Simulation summary

PBE run on ordered PdSe₀.₇₅S₁.₂₅ (No. 146), +0.8% biaxial strain in the (0001) plane finished: mean atomic volume = 19.1 Å³ per atom
PBEsol run on SnS (No. 62), -1.6% biaxial strain in the (010) plane finished: energy relative to the unstrained structure = 2.599 meV per atom, mean in-plane stress (negative in compression) = -1.098 GPa
PBEsol run on WReO₆ (No. 123) finished: calculated density = 7.123 g/cm^3, ⟨d_NN⟩ = 1.884 Å, cell length a = 5.357 Å, lattice parameter c = 3.786 Å, average of the 6 shortest interatomic distances from the Re site = 1.883 Å
PET-OMat-S (machine-learned potential) run on ordered Sn₁.₅GeSi₀.₅N₄ (No. 12), -1% uniaxial strain along [001] finished: mean atomic volume = 11.5 Å³ per atom
PBE run on Ga₃Nb₃N₈ (No. 6), -2% biaxial strain in the (100) plane finished: cell length a = 8.306 Å, lattice parameter b = 3.280 Å, lattice parameter c = 8.078 Å, calculated density = 5.070 g/cm^3, ⟨d_NN⟩ = 1.934 Å, shortest Ga nearest-neighbour distance = 1.906 Å
PBEsol run on MoS₂, two-dimensional crystal, -1.6% biaxial strain in its plane finished: ⟨d_NN⟩ = 2.381 Å, thickness between the outermost atoms = 3.153 Å, shortest Mo nearest-neighbour distance = 2.381 Å, largest Mo–ligand distance in the first coordination shell = 2.381 Å
PET-MAD-S 1.6 (machine-learned potential) run on Si₄GeC₃ (No. 215) finished: mean atomic volume = 12.5 Å³ per atom
LDA run on Al3PAs2 (P3m1) finished: mean atomic volume = 21.6 Å³ per atom
PBEsol run on Ga5P3As2 (Imm2) (remark: without LO-TO splitting) finished: highest phonon wavenumber at q = 0 (without LO–TO splitting) = 376 1/cm
r²SCAN+D3(BJ)-ATM run on PtS2 (P-3m1), +1.6% biaxial strain in the (0001) plane (remark: doubtful: it relaxed to a cell whose proportions differ from the given one's by over 8%) finished: energy relative to the unstrained structure = 6.391 meV per atom, mean in-plane stress (negative in compression) = 3.401 GPa
HSE06 run on Cr₂TiS₄ (No. 12), +2% uniaxial strain along [001], other dimensions held finished: magnetization M = 0.86 μ_B/atom
PBEsol run on 2H-SiC (P63mc), started as wurtzite finished: bulk elastic modulus = 224 GPa [lab value: SiC (phase not stated): bulk modulus 213 GPa (ceramic of density 3.12 g/cm3)]
PBEsol run on ordered Al₀.₅In₀.₅N (No. 166) finished: ε_s = 28.7
PET-MAD-S 1.6 (machine-learned potential) run on MoSTe, two-dimensional crystal, -2% uniaxial strain along a shortest lattice vector finished: energy relative to the unstrained structure = 3.550 meV per atom, 2D uniaxial stress σ (positive in tension) = -1.788 N/m
PBEsol run on BNbO₄ (No. 141) finished: theoretical minimum direct band gap = 2.780 eV
rev-vdW-DF2 run on Ge₂BiSbS₅ (No. 160), -0.8% uniaxial strain along [0001] finished: average strain perpendicular to the loading direction = 0.160 %
r2SCAN run on carobbiite (KF), at 8 GPa finished: conduction-band effective mass = 0.52 mₑ
MACE-MPA-0 (machine-learned potential) run on ZnIn₂GeO₆ (No. 87) finished: E_f = -1.46 eV per atom
PBEsol run on Cu₂CdSnS₄ (No. 121), on the lattice of Cu2ZnSnS4 (remark: doubtful: the gap is so narrow that the bands may be crossed or inverted) finished: theoretical bandgap energy = 0.14 eV [lab value: unstrained Cu2CdSnS4 (tetragonal, I-42m): band gap 1.4 eV]
PET-OMAD-S (machine-learned potential) run on InScAl₂Sb₄ (No. 25) finished: E_f = -0.14 eV per atom
PBE+D3(BJ) run on InAlS₃ (No. 8) finished: mean atomic volume = 20.7 Å³ per atom
PBEsol run on CaTiO₃ (No. 99) finished: mean atomic volume = 11.6 Å³ per atom [lab value: CaTiO3 (Pnma): volume 11.17 Å³/atom (diffraction)]
r2SCAN run on Mg₂AsI (No. 160) finished: mean atomic volume = 32.0 Å³ per atom
r2SCAN run on Zn2SSe (Pmn21), +0.8% biaxial strain in the (010) plane finished: energy relative to the unstrained structure = 1.086 meV per atom, mean in-plane stress (negative in compression) = 1.020 GPa